## Hf5C2N3 (space group C2/m), sulfur substitutional on nitrogen (S_{N}) (site 2 of 2), 1/9 substitution
PBEsol results
remark: doubtful: it includes the strain energy of another functional's geometry
substitution energy E_sub: 2.06 eV

## (110) diamond cubic Si surface, H-terminated 15.5 Å slab
MACE-MPA-0 (machine-learned potential) results
surface energy referenced to the bulk and molecular H2: 0.021 J/m^2

## orthorhombic BaBr2 (space group Pnma), (001) surface, 19.7 Å film
PBEsol results
ionisation energy: 6.16 eV

## (001) clinoenstatite-type MgGeO3 surface, thickness t = 7.7 Å
HSE06@PBE results
electron affinity: 4.28 eV

## Lu2Pd2In (space group P4/mbm)
optB86b-vdW results
remark: doubtful
mean density of states in a window of roughly ±0.2 eV centred on EF: 0.565 states/eV per atom

## Cu3Sn (space group P63/mmc), (0001) surface, 6.4 Å film
vdW-DF-cx results
WF: 4.58 eV

## ScGaAl2O6 (space group R3)
PBE results
electron effective mass m*: 0.44 m_e

## HfZrSeS5 (space group Pm), two-dimensional crystal, 2L
HSE06@PBE results
remark: doubtful: the step to a band edge, which was taken from another method's bands, may not hold here
calculated VBM–CBM gap: 1.75 eV

## SnGeSi4N8 (space group Pm), neutral nitrogen-site vacancy (V_{N}) (site 3 of 8), periodic cell with 28 atoms
PBE results
largest displacement of a host atom: 0.541 Å

## orthorhombic tridymite (SiO2) (space group C2221), arsenic substitutional on oxygen (As_{O}) (site 2 of 3), 12.5% As substitution
PBEsol results
remark: doubtful
volumetric strain based on volume per atom: 8.652 %

## CeTe, slab model of the (001) surface, approx. thickness 12 Å, P instead of the outermost Te
PBEsol results
mean nearest-neighbor separation: 2.930 Å
thickness between the outermost atoms: 9.077 Å
nearest-neighbour separation between a substitutional atom and the host film: 2.813 Å

## vulcanite CuTe, neutral tellurium-site vacancy (V_{Te}), periodic cell with 32 atoms
rVV10 results
mean density of states in a window of roughly ±0.4 eV centred on EF: 0.477 states/eV per atom

## ordered W0.25Mo0.75S2 (space group Pmm2), neutral molybdenum-on-sulfur antisite defect (Mo_{S}) (site 3 of 4), 24-atom cell, μi = μi(pure element)
r²SCAN+rVV10 results
remark: doubtful: it includes the strain energy of another functional's geometry
ΔEf: 5.15 eV

## RuCo (space group P3m1), iron substitutional on cobalt (Fe_{Co}) (site 1 of 4), 25% Fe substitution
r²SCAN results
mean density of states in a window of roughly ±0.4 eV centred on EF: 1.073 states/eV per atom
spin polarisation in the vicinity of the Fermi level: -15.29 %
total spin moment ms of the cell: 7.301 Bohr magnetons
maximum spin magnetic moment on a single atom: 2.801 Bohr magnetons

## (001) diamond-cubic Ge surface (space group Fd-3m), H-terminated 17.1 Å slab
PBEsol results
nucleus-to-nucleus film thickness excluding hydrogen atoms: 15.49 Å
minimum pair distance r_min (H atoms omitted): 2.435 Å

## Pt2Si3C3Sn2 (space group P3m1), N substituting for C (next to 1 Si), 1 in 12
r²SCAN results
mean density of states in a window of roughly ±0.4 eV centred on EF: 0.201 states/eV per atom

## ZnI2O6 (space group P3)
PBE+D3 results
remark: doubtful
hole effective mass (harmonic mean over directions): 1.994 m_e

## MgCd2ZnO4 (space group Pm), neutral cadmium-site vacancy (V_{Cd}) (site 1 of 2), periodic cell with 32 atoms
PBEsol results
total spin moment ms of the cell: 1.948 Bohr magnetons
maximum spin magnetic moment on a single atom: 0.230 Bohr magnetons

## CoCu (space group R-3m)
PET-OMat-S (machine-learned potential) results
ΔHf: 0.14 eV atom⁻¹

## 4H-SnS2 (space group P63mc), two-dimensional crystal, 4L
PBE+D3(BJ) results
calculated VBM–CBM gap: 1.28 eV
expt.: bulk SnS2 (4-layer polytype, P63mc): band gap = 2.22 eV (optical absorption)

## (11-20) In2GaAl2As5 surface (space group R3m), thickness t = 8.3 Å
PBEsol results
mean nearest-neighbor separation: 2.478 Å
geometric slab thickness excluding atomic radii: 7.086 Å
closest atom–atom distance: 2.435 Å

## ordered Ga0.4Al0.6As (space group P1), neutral aluminum-on-gallium antisite defect (Al_{Ga}) (site 1 of 2), 30-atom cell, μi = μi(pure element)
PBE+D3(BJ) results
remark: doubtful: it includes the strain energy of another functional's geometry
ΔEf: -0.23 eV

## ordered Mg0.5Zn0.5O, slab model of the (11-20) surface, ~8 Å thick ({110} of the parent cubic lattice)
HSE06@PBE results
ionisation energy: 6.97 eV

## ZrGeO4 (space group F222), fluorine substitutional on oxygen (F_{O}) (3-fold site), (110) biaxial strain ε∥ = +1.5% (ordered-cell indexing), 1 of 20 sublattice sites
LDA results
substitution energy E_sub: 0.67 eV

## NbSiC2 (space group P63mc)
MACE-MPA-0 (machine-learned potential) results
elastic tensor component C44: 42.96 GPa

## (100) YRu2P2 surface (space group I4/mmm), thickness t = 8.0 Å
PBEsol results
WF: 4.30 eV

## CsRbSBr3I3 (space group R3m)
r²SCAN results
remark: doubtful: it includes the strain energy of another functional's geometry
mixing enthalpy with respect to R3m Cs2SBr3I3 and R3m Rb2SBr3I3: 0.941 meV atom⁻¹

## (11-20) 3R-CuInO2 surface, thickness t = 8.4 Å
HSE06+D3(BJ) results
calculated VBM–CBM gap: 1.34 eV

## NiAuSn8 (space group C222)
SevenNet-0 (machine-learned potential) results
ΔHf: -0.13 eV atom⁻¹

## Nb2WMoS8 (space group Pmm2), gallium substitutional on niobium (Ga_{Nb}) (site 1 of 2), 1/8 substitution
GFN1-xTB (tight binding) results
mean density of states in a window of roughly ±0.4 eV centred on EF: 0.601 states/eV per atom

## BN (space group Fmm2)
GLLB-SC results
calculated smallest direct gap: 7.234 eV
expt.: BN (hexagonal (h-BN), P63/mmc): smallest direct gap = 6.45 eV (film, doped, 300 K, photocurrent excitation spectroscopy)

## In2Al2PAs3 (space group Pmm2)
r²SCAN results
V/N: 24.8 Å³ per atom